DFT results

When Ag2In (space group Immm) is calculated with PBEsol+D3(BJ) (remark: doubtful), the mean Fermi velocity is 11.95 10⁵ m/s. We ran MVS on HfSi2O6 (space group Cm) and found that its mean electron mass is 1.04 electron masses. When In4AsP2Te (space group Cmmm) is calculated with GGA-PBEsol, the elastic Debye temperature is 273.6 K. When bismuth sulfoiodide (space group C2/m) is calculated with rVV10, the volume is 32.1 Å³ per atom. When BiSI (Pnma) is measured, the volume is 29.62 Å³/atom (diffraction). We ran WC on Ba2Zn2O2SeTe (space group P3m1) (remark: doubtful: it includes the strain energy of another functional's geometry) and found that its energy of formation is -1.73 eV per atom. We ran PET-OMat-S (machine-learned potential) on Cd4ZnSe2Te3 (space group R3m) (remark: without LO-TO splitting) and found that its top optical phonon is 182 cm⁻¹. When diplatinum silicide (space group Fm-3m) is calculated with DFT-LDA, the energy of formation is -0.70 eV per atom. Experiment gives Pt2Si (I4/mmm) a formation enthalpy of -213 kJ/mol (298 K). When LuTa2Ru3 (space group P4/mmm) is calculated with HSE, the volume is 16.5 Å³ per atom. When LaAgGa2 (space group R-3m) is calculated with r²SCAN, the density is 7.110 g/cm³, the mean distance to the nearest neighbour is 2.786 Å, the lattice constant a is 4.400 Å, the lattice constant c is 16.14 Å and the mean distance from the Ag site to its 6 nearest neighbours is 2.652 Å. When Cu7P (space group Fm-3m) is calculated with GGA-PBEsol, the energy of formation is 0.00 eV per atom. When Y4ZrCu (space group P4/mmm) (at the lattice parameters of Sc4ZrCu) is calculated with rev-vdW-DF2, the density of states within about 0.2 eV of the Fermi level is 1.049 states/eV per atom. We ran HSE on WRu2Ag (space group Ama2) (at the lattice parameters of WRu2Ir) and found that its computed band gap is 0.00 eV. When BaMgCu2 (space group C2/m) is calculated with HSE, the density of states within about 0.4 eV of the Fermi level is 0.445 states/eV per atom. We ran LAK on SrCaPtAu (space group F-43m) and found that its energy of formation is -0.93 eV per atom. We ran r²SCAN on Sr3ZnN (space group Pm-3m) and found that its density is 3.962 g/cm³, its mean distance to the nearest neighbour is 2.834 Å, its lattice constant a is 5.235 Å and its mean distance from the Sr site to its 2 nearest neighbours is 2.617 Å. When Sr5SSe4 (space group I4/mmm) is calculated with r²SCAN, the volume is 30.2 Å³ per atom. When CSi5 (space group P3m1) is calculated with PET-OMAD-S (machine-learned potential), the volume is 16.5 Å³ per atom. We ran GGA-PBEsol on Mn5Si (space group Cmmm) and found that its bulk modulus is 262 GPa. We ran SevenNet-0+D3(BJ) (machine-learned potential) on Y2AsPSe8 (space group C2) (remark: doubtful: it relaxed to a cell whose proportions differ from the given one's by over 8%) and found that its shear modulus (Hill average) is 9.16 GPa, its Young's modulus (Hill average) is 25.31 GPa, its Poisson's ratio (Hill average) is 0.381, its longitudinal speed of sound in a polycrystal is 3.118 km/s, its transverse speed of sound in a polycrystal is 1.367 km/s and its elastic Debye temperature is 155.4 K. When Al5As2Sb3 (space group R-3m) is calculated with GGA-PBEsol, the computed band gap is 0.00 eV. We ran GGA-PBEsol on Fe2RuAl3 (space group P4/mmm) and found that its transverse speed of sound in a polycrystal is 4.051 km/s and its elastic Debye temperature is 583.4 K. When In3GaAs4 (space group R3m) is calculated with r²SCAN (remark: doubtful: the gap is so narrow that the bands may be crossed or inverted), the computed smallest direct gap is 0.030 eV. When In0.75Ga0.25As (alloy, F-43m) is measured, the band gap is 0.57 eV (12 K, band-to-band photoluminescence peak). We ran revTPSS on Sn3S2Se (space group P4/mmm) (remark: doubtful: it includes the strain energy of another functional's geometry) and found that its energy of formation is -0.47 eV per atom. When rock-salt gallium nitride is calculated with r²SCAN, the mean lattice thermal conductivity at 300 K is 11.68 W/(m K) and the mean lattice thermal conductivity at 300 K with a single isotope of each element is 11.74 W/(m K). As measured, GaN (P63mc) has a thermal conductivity of 2 W/(cm K) (approximate). We ran GGA-PBEsol on LaRh2Zn3 (space group P6/mmm) and found that its computed band gap is 0.00 eV. We ran PET-MAD-S 1.6 (machine-learned potential) on Cs2Na3LiF6 (space group C2) and found that its energy of formation is -2.94 eV per atom. We ran r²SCAN on TbTlSe2 (space group R-3m) and found that its largest spin moment on one atom is 5.943 μB. We ran GFN1-xTB (tight binding) on Ti6SeO5 (space group P-62m) (under biaxial strain of +2% in the (10-10) plane) (remark: without LO-TO splitting) and found that its top optical phonon is 359 cm⁻¹. We ran r²SCAN+rVV10 on Ge3O4 (space group P21/c) (uniaxial ε_[001] = +1.5%, ε_⊥ = 0) and found that its mean distance to the nearest neighbour is 1.888 Å, its shortest distance from Ge to its first shell of neighbours is 1.880 Å and its longest distance from Ge to its first shell of neighbours is 1.938 Å. We ran r²SCAN+rVV10 on alpha-molybdenum ditelluride (uniaxially strained by -1% along [1-100]) and found that its lowest optical phonon at the zone centre (negative if imaginary) is 23.64 cm⁻¹, its mean lattice thermal conductivity at 300 K is 18.89 W/(m K), its lattice thermal conductivity across the c axis at 300 K is 27.11 W/(m K), its lattice thermal conductivity along the c axis at 300 K is 2.436 W/(m K) and its mean lattice thermal conductivity at 300 K with a single isotope of each element is 20.22 W/(m K). Experiment gives unstrained MoTe2 (P63/mmc) a thermal conductivity of 19 W/(m K) (single crystal, in the basal plane, 300 K, beam-offset TDTR) and a thermal conductivity of 2.5 W/(m K) (single crystal, along c, 300 K, TDTR). We ran PET-OMat-S (machine-learned potential) on chalcopyrite CuBSe2 (space group I-42d) (under biaxial strain of -1.5% in the (100) plane) and found that its energy relative to the unstrained cell is 3.400 meV/atom and its mean in-plane stress, positive in tension is -2.110 GPa. When hafnia (space group Pbcn) is calculated with PET-OMAD-S (machine-learned potential), the volume is 12.0 Å³ per atom. Measurements on HfO2 (P21/c) find a volume of 11.53 Å³/atom (diffraction).